First-principles data

Crystal  Symmetry  System  Method  Remark  Result  lab value
Ta2HfSi3C6  P3m1  -  r2SCAN-L  -  ΔEf -0.1 eV per atom  -
Ta3Ni  Pm-3n  -  DFT (PBEsol)  -  Poisson's ratio from the Hill-averaged bulk and shear moduli 0.296; longitudinal wave velocity of the polycrystalline aggregate 4.768 km/s; transverse acoustic velocity vT in polycrystalline form 2.564 km/s; Debye temperature ΘD from the average sound velocity 338.4 K  -
SrAl2Y  Fm-3m  -  rMS-RPBEl  -  ΔEf -0.1 eV per atom  -
CoNi5  Cmmm  on the lattice of CoCu5  DFT-LDA  -  calculated energy band gap 0.0 eV  -
Ba4Hf3SnO12  P4/mmm  -  MACE-MPA-0 (machine-learned potential)  without LO-TO splitting  ω_max(Γ) 714 1/cm  -
ZrRh  Pnma  lattice parameters set to ZrAl values  HSE12s  -  calculated energy band gap 0.0 eV  unstrained ZrRh (phase not stated): band gap = 0 eV (a metal, no gap)
NaLuS2  R-3m  -  r2SCAN meta-GGA  -  calculated energy band gap 2.7 eV  -
CaAl2C2  P-3m1  -  AK13  -  me* 0.44 m_0  -
BaSrMoWO8  I-4m2  -  r2SCAN-L  doubtful  hole effective mass (harmonic mean over directions) 2.695 m_0  -
CoNiAg  I4mm  -  DFT-LDA  -  average DOS within approximately ±0.2 eV of the Fermi level 0.939 states/eV per atom; mean Fermi velocity ⟨vF⟩ 2.786 10⁵ m/s; spin polarization ratio near the Fermi energy -62.65 %; maximum atom-resolved spin moment 1.559 Bohr magnetons  -
MoPd3  P6_3/mmc  -  HSE12s  -  atomic volume 15 Å³/atom  -
Ti3TaN  Pm-3m  -  r2SCAN+SOC  -  atomic volume 14 Å³/atom  -
CsRb2KS2  P-4m2  -  BLYP  -  ΔEf -1.1 eV per atom  -
RbNbSe3  Cmc2_1  biaxially strained by -1% in the (001) plane  r2SCAN meta-GGA  -  atomic volume 29 Å³/atom  -
Hg3Zn4Se7  R3  -  Stillinger-Weber (force field)  -  elastic tensor component C44 21.38 GPa; Poisson's ratio from the Hill-averaged bulk and shear moduli 0.328; longitudinal wave velocity of the polycrystalline aggregate 3.694 km/s; transverse acoustic velocity vT in polycrystalline form 1.871 km/s; Debye temperature ΘD from the average sound velocity 213.8 K  -
HfSi3C4  P-4m2  lattice parameters set to TiSi3C4 values  DFT (PBEsol)  doubtful  static k value 14  -
RhZr2  I4/mcm  -  r2SCAN meta-GGA  -  average DOS within approximately ±0.2 eV of the Fermi level 1.290 states/eV per atom  -
CaRu2GeAs  I4mm  biaxially strained by -0.5% in the (100) plane  DFT (PBEsol)  without LO-TO splitting  ω_max(Γ) 291 1/cm  -
Nb2MoCo  P4/mmm  +1.2% strain applied along the [001] axis  r2SCAN+rVV10  -  average DOS within approximately ±0.2 eV of the Fermi level 0.603 states/eV per atom; mean Fermi velocity ⟨vF⟩ 3.899 10⁵ m/s; spin polarization ratio near the Fermi energy 50.20 %; maximum atom-resolved spin moment 1.610 Bohr magnetons  -
Ag3BiS4  C2/m  -  r2SCAN meta-GGA  -  theoretical density 6.615 g cm⁻³; mean NN distance 2.562 Å; unit-cell edge length a 10.52 Å; b 7.797 Å; c-axis lattice parameter 4.046 Å; β (conventional cell) 90.85 °  -
MgSn2ZnTe4  C2/m  -  r2SCAN meta-GGA  without LO-TO splitting  ω_max(Γ) 188 1/cm  -
NiAs-type MgTe  P63/mmc  -  TM  -  atomic volume 26 Å³/atom  MgTe (P63mc): volume = 32.42 Å³/atom (diffraction)
K2PF5  I4mm  -  mBEEF  -  calculated smallest direct gap 5.555 eV  -
TiNiGe  Pnma  +0.75% biaxial strain in the (001) plane  HSE06 hybrid DFT  doubtful: the gap is so narrow that the bands may be crossed or inverted  calculated energy band gap 0.1 eV  -
Al5PAs2Sb2  Imm2  -  HSE06 hybrid DFT  -  calculated energy band gap 1.6 eV  -
Ra2ZrSnO6  Fm-3m  -  PET-MAD-S 1.6 (machine-learned potential)  without LO-TO splitting  ω_max(Γ) 679 1/cm  -
Ba3PCl3  Pm-3m  -  BEEF-vdW  -  calculated energy band gap 1.2 eV  -
Ba2Ca2BiTe2Br  I4/mmm  -  DFT (PBEsol)  -  atomic volume 37 Å³/atom  -
TeO3  R-3c  -4.5% biaxial strain in the (11-20) plane, other dimensions held  MACE-MPA-0 (machine-learned potential)  -  E_strain 52.89 meV atom⁻¹; average in-plane stress (σxx + σyy)/2 (tensile > 0) -17.08 GPa  -
Ba3LaO4  C2/m  -  HSE06 hybrid DFT  -  Debye temperature ΘD from the average sound velocity 317.6 K  -
RbNaCd2P2  P4mm  -  DFT (PBEsol)  -  G_VRH 15.02 GPa; Young's modulus (Voigt–Reuss–Hill average) 37.95 GPa; elastic tensor component C11 77.61 GPa; elastic tensor component C12 12.24 GPa; elastic tensor component C13 15.03 GPa  -
chalcopyrite CuBSe2  I-42d  -4.5% biaxial strain in the (100) plane  DFT-LDA  -  E_strain 33.81 meV atom⁻¹; average in-plane stress (σxx + σyy)/2 (tensile > 0) -7.562 GPa  -